{"compound": "In2SnS", "space_group": "I-42d, #122", "system": "+2.25% [110] uniaxial strain", "method": "PET-OMat-S (machine-learned potential)", "volume per atom [Å^3/atom]": 32.6}
{"compound": "TiSiC2", "space_group": "P-4m2", "method": "DFT (LDA)", "volume per atom [Å^3/atom]": 11.4}
{"compound": "LaLuNb2O8", "space_group": "Cm, #8", "system": "+2% biaxial strain parallel to (001)", "method": "DFT-PBEsol", "volume per atom [Å^3/atom]": 13.5}
{"compound": "ZrNbCGa", "space_group": "P-3m1, #164", "method": "SG4", "volume per atom [Å^3/atom]": 15.3}
{"compound": "GdVO4 (gadolinium orthovanadate)", "space_group": "P4/nbm, #125", "system": "-2% [110] uniaxial strain", "method": "DFT-r2SCAN", "volume per atom [Å^3/atom]": 12.0, "experimental value": "unstrained GdVO4 (I41/amd): volume = 13.63 Å³/atom (diffraction)"}
{"compound": "Mo3W5", "space_group": "I-4m2, #119", "method": "DFT-PBEsol", "volume per atom [Å^3/atom]": 15.6}
{"compound": "Cu2VS4", "space_group": "P-42m, #111", "system": "+2.4% biaxial strain parallel to (001)", "method": "DFT (LDA)", "volume per atom [Å^3/atom]": 19.5}
{"compound": "Ba2SrWO6", "space_group": "Fm-3m, #225", "method": "DFT-HSE06", "volume per atom [Å^3/atom]": 15.9}